Task: estimate the r2SCAN result for monoclinic Cr3Se4.
Answer: G 36 GPa and Young's modulus (Y) 93 GPa

Q: What does r2SCAN+rVV10 give for orthorhombic KNOF2 (Pnma, #62)?
A: The magnetic moment per atom is 0.00 μ_B/atom.

Task: estimate the r2SCAN result for YFe2Ge2 (I4/mmm).
Answer: ΔH_f -0.48 eV atom⁻¹

Q: What does r2SCAN, from the optical spectrum give for tetragonal TiHfSb (I4/mmm, #139)?
A: The plasma frequency of the Drude term is 3.57 eV.

Q: What does HSE06 give for tetragonal AlHg2AgSe4 (I-4, #82)?
A: The calculated VBM–CBM gap is 0.89 eV.

Task: estimate the r2SCAN result for monoclinic Lu2O4 (C2/m, #12).
Answer: ΔH_f -3.20 eV atom⁻¹

Q: What does r2SCAN give for the (110) surface of Na4SiO4 (P-1)?
A: The E_surf is 0.64 J m⁻².

Task: estimate the r2SCAN+U result for triclinic V2TaO6 (P1, #1).
Answer: magnetic moment per atom 0.00 μ_B/atom

Task: estimate the HSE06 result for double perovskite TaScSr2O6 (P21/c, #14).
Answer: κ_L along the highest-κ_L direction (BTE, HSE06, 300 K) 3.60 W/(m K)

Q: What does HSE06 give for tetragonal Zn2GeS4 (I-42m, #121)?
A: The minimum direct CB1–CB2 splitting near the CBM (HSE06, up to 5 eV) is 0.69 eV.

Q: What does anisotropic Eliashberg theory in r2SCAN give for Y2ZrN3 (Immm)?
A: The T_c (anisotropic Eliashberg, r2SCAN, any SOC correction included) is 1.0 K.

Task: estimate the r2SCAN result for orthorhombic Ti5As3 (Pnma, #62).
Answer: transport spin polarisation P_t (negative for minority spin) 0.00 %, minimum plasma frequency over all directions 1.62 eV, free-carrier plasma frequency along the direction where it is highest 1.64 eV, ρ_0λ 30.1 10⁻¹⁶ Ω m², resistivity–mean free path product along the most favorable axis 28.1 10⁻¹⁶ Ω m² and (ρλ)_max (worst axis) 31.8 10⁻¹⁶ Ω m²

Task: estimate the r2SCAN result for a (133) slab of orthorhombic Cd5Au4Cs2 (Fmmm, #69).
Answer: E_surf 0.40 J m⁻²

Task: estimate the r2SCAN result for Ag3Sb (Pmmn).
Answer: magnetic moment per atom 0.00 μ_B/atom

Q: What does AMSET without the carriers' screening of phonons (r2SCAN's bands fitted to HSE06's, with spin-orbit coupling) give for rhombohedral AlZnSbTe (R3m, #160)?
A: The AMSET-predicted Seebeck coefficient α at 600 K for 10¹⁹ cm⁻³ electron doping is -425 μV/K and the intrinsic electron–polar-phonon scattering rate at 600 K is 45.5 per ps.

Q: What does r2SCAN give for rhombohedral InNiF6 (R-3, #148) (remark: the magnetic order is undecided)?
A: The magnetic moment per atom is 0.38 μ_B/atom.

Q: What does r2SCAN give for a (110) slab of tetragonal Be4Ru (I4/m, #87)?
A: The vacuum work function is 3.99 eV.

Q: What does r2SCAN give for monoclinic Rh2Pr2Ge (C2/c, #15)?
A: The electron-phonon resistivity at room temperature along the direction of highest conductivity is 99.81 micro-ohm cm.

Task: estimate the r2SCAN result for Sr2LaFe2O7 (Cmme).
Answer: B_0 149 GPa

Q: What does Boltzmann equation in r2SCAN+rVV10 give for alpha-GeSe (Pnma)?
A: The fractional contribution of intermode tunnelling to κ_ph at room temperature from the phonon Boltzmann equation in r2SCAN is 3.00 %, the r2SCAN+rVV10 anisotropy ratio (max/min) of the lattice thermal conductivity at room temperature is 6.39, the lowest directional κ_L at room temperature (r2SCAN, phonon BTE) is 1.40 W/(m K), the mean relative phonon linewidth at room temperature (dispersion-corrected r2SCAN) is 1.0 % and the Tr(κ_L)/3 at room temperature from DFT (r2SCAN) and the Boltzmann transport equation is 4.67 W/(m K).
In experiments on it, the thermal conductivity is 2.2 W/(m K) (polycrystal, 300 K).

Task: estimate the r2SCAN with the coupling to phonons result for Sc5Se6 (C2/m).
Answer: Sommerfeld constant γ from r2SCAN 17.30 mJ/(mol K²)

Task: estimate the phonons at Γ and the response to a field (r2SCAN+rVV10) result for CdI2-type SiS2 (temperature: 600, carriers: holes, doping: 19).
Answer: ε_s (AMSET input) 10.7 and effective polar optical phonon energy 62 meV

Q: What does Boltzmann transport with scattering in proportion to the density of states (r2SCAN's bands fitted to HSE06's, with spin-orbit coupling) give for α-As2Te3 (C2/m) (temperature: 600, bands: hse06, doping: 19)?
A: The thermoelectric power for 10¹⁹ electrons/cm³ at 600 K in the DOS scattering model is -182 μV/K and the thermopower at 600 K for 10¹⁹ cm⁻³ hole doping with a scattering rate proportional to the density of states is 268 μV/K.

Task: estimate the r2SCAN, from the optical spectrum result for cubic Ni6MgY12 (Im-3, #204).
Answer: plasma frequency of the Drude term 1.43 eV